First-principles data

rhombohedral In₂SbAlAs₄ (space group R3m) by PET-OMAD-S (machine-learned potential) -> compression modulus 49 GPa
monoclinic Au₄H₄SeS₃ (space group Cm), (100) biaxial strain, ε = -2.4% by r²SCAN+D3(BJ) -> lowest Γ-point phonon frequency excluding acoustic modes (imaginary reported as negative) 34.14 cm-1
TaNbAsP (space group Pmm2), -1% biaxial strain in the (001) plane by DFT (LDA) -> electronic density of states near the Fermi level (within about 0.2 eV) 0.123 states/eV per atom
monoclinic intermetallic NiCu₅ (space group P2/m) by hybrid DFT (HSE06) -> E_form 0.04 eV atom⁻¹
Cr2MoVN4 (space group P3m1), +2.4% biaxial strain in the (0001) plane, other dimensions held by DFT (r2SCAN) -> average nearest-neighbour interatomic distance 2.085 Å, smallest first-neighbour distance of nitrogen 2.054 Å, longest N–neighbour distance in the first coordination sphere 2.148 Å
CuIn3P2Se2 (space group P-4m2) by DFT (LDA) -> lowest Γ-point phonon frequency excluding acoustic modes (imaginary reported as negative) 48.01 cm-1
triclinic NaAg₂BiBr₄Cl₂ (space group P1) by hybrid DFT (HSE06) (remark: doubtful: it includes the strain energy of another functional's geometry) -> NaAg₂BiBr₆–NaAg₂BiCl₆ mixing energy (R3 endmembers as reference) -0.059 meV/atom
rhombohedral MgVI₄ (magnesium vanadium iodide) (space group R3̄m), +2.4% [112̄0] uniaxial strain by r²SCAN+D3(BJ) -> lowest Γ-point phonon frequency excluding acoustic modes (imaginary reported as negative) 16.73 cm-1
tetragonal Ag₈Ge (silver germanide) (space group I4/mmm) by DFT (r2SCAN) -> volume per atom 17.3 Å^3/atom
monoclinic KCuH₂ (potassium copper hydride) (space group C2/m), +2% [001] uniaxial strain by RS-DDH -> calculated energy band gap 2.93 eV
monoclinic MgCrO₄ (magnesium chromate(VI)) (space group P2₁/c) by r²SCANh+SOC -> calculated direct band gap 4.035 eV
tetragonal intermetallic Ti₄Ru₃Al (space group P4/mmm) by DFT-PBEsol -> elastic stiffness coefficient c33 236.7 GPa, elastic stiffness coefficient c44 90.95 GPa, νH 0.300, longitudinal acoustic velocity (polycrystalline average) 6.431 km s⁻¹, speed of sound (shear waves, polycrystal) 3.435 km s⁻¹, Debye temperature from elastic constants 468.6 K
tetragonal AgGaSe₂ (silver gallium diselenide) (space group I4̄2d), cell parameters taken from AgGaS₂ by hybrid DFT (HSE06) -> calculated energy band gap 1.86 eV [measured: unstrained AgGaSe2 (chalcopyrite, I-42d): band gap 1.83 eV (300 K)]
trigonal Sn₂Ge₃C (space group P3m1), (101̄0) biaxial strain, ε = +1.2% by HISS -> calculated energy band gap 0.00 eV
monoclinic intermetallic Au₄AgIn (space group C2/m) by hybrid DFT (HSE06) (remark: without LO-TO splitting) -> ω_max(Γ) 149 cm-1
rhombohedral HfZrMoN₂ (hafnium zirconium molybdenum nitride) (space group R3m) by r²SCAN+SOC -> volume per atom 13.0 Å^3/atom
tetragonal intermetallic Ni₈Sn (space group I4/mmm), +3% equibiaxial strain in (001), other strain components zero by DFT (r2SCAN) -> lowest Γ-point phonon frequency excluding acoustic modes (imaginary reported as negative) 114.2 cm-1
TiRhPtIn (space group I-4m2) by PET-OMat-S (machine-learned potential) -> elastic stiffness coefficient c44 73.35 GPa, νH 0.332, longitudinal acoustic velocity (polycrystalline average) 4.647 km s⁻¹, speed of sound (shear waves, polycrystal) 2.330 km s⁻¹, Debye temperature from elastic constants 307.3 K
hexagonal AsSeCl (space group P6₃mc) by HSE06+D3(BJ) -> calculated energy band gap 1.67 eV
cubic Ra₂YMoO₆ (radium yttrium molybdenum oxide) (space group Fm3̄m), (001) biaxial strain, ε = +0.75% by r²SCAN+rVV10 -> volume per atom 15.2 Å^3/atom
Ti3Fe (space group Immm) by PET-OMat-S (machine-learned potential) -> volume per atom 15.0 Å^3/atom
La2Rh4NiPdB2 (space group I4/mmm), +3% uniaxial strain along [001] by r²SCAN+rVV10+SOC -> electronic density of states near the Fermi level (within about 0.2 eV) 0.196 states/eV per atom, strain energy per atom 8.901 meV/atom, tension-positive uniaxial stress 6.176 GPa
rhombohedral InGaN₂ (indium gallium nitride) (space group R3̄m), (101̄0) biaxial strain, ε = +1.6% by r²SCANh -> calculated energy band gap 1.63 eV [measured: In0.5Ga0.5N (alloy, wurtzite, P63mc): band gap 1.75 eV (film, 295 K, optical absorption)]
trigonal intermetallic CaNi₂PdZn₂ (space group P3̄m1) by WC -> electronic density of states near the Fermi level (within about 0.2 eV) 0.435 states/eV per atom
tetragonal La₂IrGaSb (lanthanum iridium gallium antimonide) (space group P4/mmm) by MACE-MPA-0 (machine-learned potential) (remark: without LO-TO splitting) -> ω_max(Γ) 303 cm-1
ScZr4Tl (space group Cmmm) by N12 -> calculated energy band gap 0.00 eV
hexagonal BP (boron monophosphide) (space group P6₃/mmc) by RPA@r²SCAN -> E_form 0.84 eV atom⁻¹ [measured: BP (phase not stated): formation enthalpy -27.6 kcal/mol (298 K, crystalline, fluorine bomb calorimetry)]
InGaSe2I2 (space group Cm), +1.5% biaxial strain in the (010) plane by DFT (LDA) -> calculated energy band gap 0.97 eV
orthorhombic CaPdH₄ (calcium palladium hydride) (space group Immm) by DFT (r2SCAN) -> a 3.859 Å, b lattice parameter 4.883 Å, lattice parameter c 6.847 Å, crystal density 3.875 g/cc, average nearest-neighbour interatomic distance 1.783 Å, average distance between Pd and its 4 nearest neighbours 1.628 Å
orthorhombic Ga₂Al₃N₅ (gallium aluminum nitride) (space group Imm2) by r²SCAN+rVV10 -> mh* (harmonic average over directions) 0.797 m_0
tetragonal Sr₃CaF₈ (strontium calcium fluoride) (space group I4/mmm) by hybrid DFT (HSE06) -> calculated direct band gap 8.997 eV
hexagonal Ta₃CN₂ (space group P6̄2m) by DFT (r2SCAN) -> electrical resistivity at 300 K 24.6 μΩ-cm